- Ge4 S1 Se2 Te1 (Pm, no. 6): rev-vdW-DF2 volume 24.1 Å³/atom
- MoSiC2 (P3m1), +0.75% biaxial strain in the (0001) plane: r2SCAN volume 11.7 Å³/atom
- 2H-indium arsenide: MS2 volume 28.3 Å³/atom [measured: InAs (F-43m): volume 27.79 Å³/atom (diffraction)]
- Ge3Si (P3m1), -1.5% biaxial strain in the (0001) plane: PBE volume 22.2 Å³/atom
- ceria (CeO2) (Fm-3m, no. 225), under biaxial strain of +2% in the (111) plane: PBEsol volume 13.3 Å³/atom [measured: unstrained CeO2 (Fm-3m): volume 13.19 Å³/atom (295 K, diffraction)]
- ZnCdNi4O8 (F-43m), spins ferromagnetic: PW91+U volume 10.7 Å³/atom
- W (Im-3m): PBE volume 16.1 Å³/atom [measured: volume 15.85 Å³/atom (298 K, diffraction)]
- K2CuF4 (potassium tetrafluorocuprate(II)) (P2_1/c, no. 14): PBE+D3(BJ) volume 16.3 Å³/atom [measured: K2CuF4 (I4/mmm): volume 15.64 Å³/atom (diffraction)]
- Cd1 O2 Zn1 (P3m1, no. 156): LDA volume 13.4 Å³/atom
- Ta1 W7 (C2/m, no. 12), under biaxial strain of -1.5% in the (001) plane: PBE volume 16.0 Å³/atom
- Hg1 O14 P4 V2 (P-1, no. 2): SevenNet-l3i5 (machine-learned potential) volume 13.1 Å³/atom [measured: volume 12.29 Å³/atom (diffraction)]
- B2 TiCu (Pm-3m, no. 221), initially P4/mmm: SevenNet-0 (machine-learned potential) volume 14.6 Å³/atom [measured: TiCu (P4/mmm): volume 14.08 Å³/atom (diffraction)]